{"compound": "TiSSe", "space_group": "I212121", "method": "GGA-PBEsol", "volume [A^3/atom]": 25.6}
{"compound": "CaV2O6", "space_group": "C2/m", "system": "+1.2% biaxial strain in the (001) plane", "method": "SevenNet-0 (machine-learned potential)", "remark": "doubtful: it relaxed to a cell whose proportions differ from the given one's by over 8%", "volume [A^3/atom]": 16.2}
{"compound": "ScGaAl2O6", "space_group": "P-3m1", "system": "-3% uniaxial strain along [0001]", "method": "GGA-PBEsol", "volume [A^3/atom]": 9.8}
{"compound": "Ba2InGaO5", "space_group": "Cm", "method": "GGA-PBEsol", "volume [A^3/atom]": 15.9}
{"compound": "Fe3O4", "space_group": "Cmcm", "system": "at 5 GPa", "method": "PET-OMat-S (machine-learned potential)", "remark": "not the ground state", "volume [A^3/atom]": 10.0, "measured": "Fe3O4 (Fd-3m) at ambient pressure: volume 10.49 Å³/atom (diffraction)"}
{"compound": "Ti4C3Bi", "space_group": "R-3m", "method": "GGA-PBEsol", "volume [A^3/atom]": 12.8}
{"compound": "ordered Cd0.5Hg0.5Se0.25Te0.75", "space_group": "Ima2", "method": "r2SCAN meta-GGA", "volume [A^3/atom]": 33.9}
{"compound": "ZrTa2Si2", "space_group": "P4/mbm", "method": "r2SCAN-L", "volume [A^3/atom]": 16.5}
{"compound": "ordered LuMo0.5W0.5N3", "space_group": "R3", "method": "GGA-PBEsol", "volume [A^3/atom]": 11.9}
{"compound": "C24H18N6", "space_group": "P-1", "method": "r2SCAN+D3(BJ)", "volume [A^3/atom]": 9.7, "measured": "volume 10.20 Å³/atom (298 K, diffraction)"}
{"compound": "Ta2Se3", "space_group": "P21/m", "system": "+1.5% biaxial strain in the (001) plane", "method": "HISS", "volume [A^3/atom]": 20.4}
{"compound": "NbMoRuCo", "space_group": "F-43m", "system": "-1.2% uniaxial strain along [111]", "method": "SevenNet-0 (machine-learned potential)", "volume [A^3/atom]": 14.7}
{"compound": "Ca2FeO3Cl", "space_group": "P4/nmm", "method": "GGA-PBEsol", "volume [A^3/atom]": 13.9, "measured": "volume 14.44 Å³/atom (diffraction)"}
{"compound": "Fe6Co", "space_group": "R-3m", "system": "at 1.5 GPa", "method": "EAM (force field)", "volume [A^3/atom]": 11.5}
{"compound": "ordered Mg0.5Hg0.5S0.25Se0.75", "space_group": "R3m", "system": "-0.75% uniaxial strain along [1-100]", "method": "PET-OMAD-S (machine-learned potential)", "volume [A^3/atom]": 26.5}
{"compound": "ordered Mg0.4Hg0.4Zn0.2S", "space_group": "R3m", "method": "PET-OMat-S (machine-learned potential)", "volume [A^3/atom]": 24.0}